DFT results

hexagonal UPtSn in No. 189; optB86b-vdW; total magnetic moment per atom 0.87 μB/atom
orthorhombic ordered W₀.₅Mo₀.₅Te₂ in No. 35; r2SCAN+rVV10; electron band mass 0.59 m0
211 MAX phase Nb₂AlC, uniaxial strain ε = +2.4% along [11-20]; PBEsol+DMFT; calculated electronic band gap 0.00 eV; vs lab value: unstrained Nb2AlC (MAX phase, P63/mmc): band gap 0 eV (a metal, no gap)
orthorhombic Au₇AgCuSn₃ in No. 44; HISS; calculated electronic band gap 0.00 eV
tetragonal Mg₄SSe₂Te in No. 121; r2SCAN; density 3.202 g/cm3; nearest-neighbor distance averaged over all atoms 2.532 Å; unit cell dimension a 6.008 Å; lattice parameter c 11.92 Å; average distance from the Mg site to its 4 nearest neighbors 2.599 Å
MgCoPt2B in P4/mmm, on the lattice of MgCoNi2B; vdW-DF (remark: doubtful: the average over energy may be far from the value at the Fermi level itself, and can even change the other way); density of states within about 0.2 eV of the Fermi energy 0.214 states/eV per atom
orthorhombic NbCo₅PtAl in No. 38; LDA; density of states within about 0.2 eV of the Fermi energy 1.272 states/eV per atom; spin polarization P close to the Fermi level -48.22 %; maximum atom-resolved spin moment 1.079 μ_B
PdIn2 in Fm-3m; PBEsol; density of states within about 0.2 eV of the Fermi energy 0.374 states/eV per atom; average electron speed at the Fermi level 11.70 10⁵ m/s; VRH shear modulus G 27.42 GPa; Young's modulus E in the Hill approximation 74.76 GPa; second-order elastic constant C11 125.0 GPa; second-order elastic constant C12 74.21 GPa
Fe4PdAl5 in P4/mmm; PBEsol; cell volume per atom 12.0 Å^3/atom
rhombohedral Fe₃Sn₂ in No. 166, biaxially strained by +3% in the (0001) plane, cell otherwise fixed; PBEsol; total magnetic moment per atom 1.22 μB/atom; vs lab value: unstrained Fe3Sn2 (R-3m): net moment 1.18 μB/atom (roughly, at 5 K)
cubic Ag₆Bi₂SC₄O₁₆ in No. 203; HSE06; calculated electronic band gap 0.00 eV
tetragonal Ba₃SrTi₄O₁₀ in No. 139; PBEsol; density 5.693 g/cm3; nearest-neighbor distance averaged over all atoms 2.134 Å; unit cell dimension a 5.564 Å; lattice parameter c 16.04 Å; average distance from the Sr site to its 12 nearest neighbors 2.814 Å
CaSnC2O6 in R-3, +3% biaxial strain in the (0001) plane, other dimensions held; r2SCAN (remark: doubtful); electron band mass 1.27 m0
tetragonal BaCoRhP₂ in No. 119; LDA; density of states within about 0.2 eV of the Fermi energy 0.770 states/eV per atom
orthorhombic In₃S₄ in No. 65; PBEsol; formation energy per atom -0.56 eV per atom
Pd4B in R-3m; HSE06 (remark: doubtful: it includes the strain energy of another functional's geometry); formation energy per atom -0.24 eV per atom
orthorhombic Nb₃W in No. 71, in the V₃W lattice; PBEsol; density of states within about 0.2 eV of the Fermi energy 0.669 states/eV per atom; average electron speed at the Fermi level 7.394 10⁵ m/s
trigonal Rh₄NiCu₅ in No. 156, (0001) biaxial strain, ε = +0.5%; r2SCAN; total magnetic moment per atom 0.15 μB/atom
tetragonal Fe₃GeO₄ in No. 121, pressure: 1.5 GPa; r2SCAN (remark: not the ground state); unit cell dimension a 4.599 Å; lattice parameter c 9.563 Å; density 4.994 g/cm3; nearest-neighbor distance averaged over all atoms 1.987 Å; shortest O nearest-neighbour distance 1.947 Å; distance from O to its farthest first-shell neighbor 2.248 Å
orthorhombic WTiSe₄ in No. 65; PBEsol; density of states within about 0.2 eV of the Fermi energy 0.706 states/eV per atom
orthorhombic ordered GaP₀.₂As₀.₈ in No. 44, (001) biaxial strain, ε = +1.5%; LDA; cell volume per atom 22.2 Å^3/atom
trigonal K₂PbMnV₂O₈ in No. 164; N12 (remark: doubtful); electron band mass 2.36 m0
tetragonal NbNi₄ in No. 87; r2SCAN; second-order elastic constant C33 295.1 GPa; second-order elastic constant C44 113.8 GPa; Voigt-Reuss-Hill Poisson ratio ν_VRH 0.346; longitudinal wave velocity of the polycrystalline aggregate 5.968 km/s; S-wave velocity of the polycrystalline material 2.893 km/s; elastic Debye temperature θD 425.6 K
Ca2Ge4Se3S3 in P2/m, on the lattice of Ca2Sn4Se3S3; HISS; calculated electronic band gap 1.27 eV